Calculated properties

Q: What does r2SCAN+rVV10 give for C12H16FNO4 [P-1]?
A: The K/μ is 2.20, the longitudinal sound velocity vL is 3.84 km/s, the transverse acoustic velocity is 2.04 km/s, the vm is 2.28 km/s, the Debye temperature is 335 K and the amorphous limit of the lattice thermal conductivity is 1.1 W m-1 K-1.

Task: estimate the r2SCAN result for ScNiIrAl [F-43m].
Answer: average partial charge on scandium by Bader partitioning 1.57 e, average partial charge on nickel by Bader partitioning -0.71 e, average partial charge on iridium by Bader partitioning -2.64 e and average partial charge on aluminum by Bader partitioning 1.78 e

Task: estimate the r2SCAN+rVV10 result for C10H8I2N2O2Pb [C2/c].
Answer: energy separation ΔE to the next valence band 0.00 eV

Task: estimate the r2SCAN result for scandium tin antimonide (Sc6Sn2Sb) [P-62m].
Answer: number of 5s electrons per antimony atom in filled states 1.5, occupied Sb 5s band centre relative to EF -10.53 eV, number of 5p electrons per antimony atom in filled states 4.0 and occupied Sb 5p band centre relative to EF -3.75 eV

Q: What does r2SCAN give for zirconium titanium ruthenium boride (Zr2TiRu5B2) [P4/mbm]?
A: The calculated energy band gap is 0.00 eV.

Task: estimate the r2SCAN+rVV10 result for rubidium potassium indium chloride (Rb2KInCl4) [P2/m].
Answer: distance to the convex hull 56 meV/atom, cohesive energy 3.25 eV/atom and ρ 2.93 g cm⁻³

Task: estimate the r2SCAN+U+rVV10 result for K3Mn2Br5Cl2 [I4/mmm].
Answer: number of 3p electrons per potassium atom in filled states 6.0, K 3p-band center vs. VBM (occupied states) -12.44 eV, number of 3d electrons per manganese atom in filled states 5.2, Mn 3d-band center vs. VBM (occupied states) -2.88 eV, number of 4p electrons per bromine atom in filled states 5.7 and Br 4p-band center vs. VBM (occupied states) -1.68 eV

Q: What does r2SCAN+rVV10 give for C10H8F6N8O [Cc]?
A: The average Bader volume of C is 6.4 Å^3, the average Bader volume of H is 4.4 Å^3, the average Bader volume of O is 17.3 Å^3, the average Bader volume of N is 14.1 Å^3 and the average Bader volume of F is 15.1 Å^3.

Q: What does r2SCAN+U give for Ag3UI2F6 [C2/m]?
A: The mh at 4° to the (001) plane normal is 0.80 m_e, the mh* along b is 1.2 m_e and the effective mass of holes at 4° to the a-axis is 3.4 m_e.

Task: estimate the r2SCAN result for ZrTiPt intermetallic [Amm2].
Answer: N(EF) including spin-orbit coupling 0.89 per eV per atom and cohesion energy calculated with SO coupling 5.89 eV/atom

Q: What does r2SCAN give for holmium cobalt boride (Ho3Co11B4) [P6/mmm]?
A: The formation enthalpy is -0.32 eV/atom.

Q: What does r2SCAN+rVV10 give for rubidium protactinium fluoride (RbPaF6) [Cmme]?
A: The atomic volume is 18.4 Å³ per atom.
As measured, RbPaF6 (Cmme) has a volume of 17.73 Å³/atom (diffraction).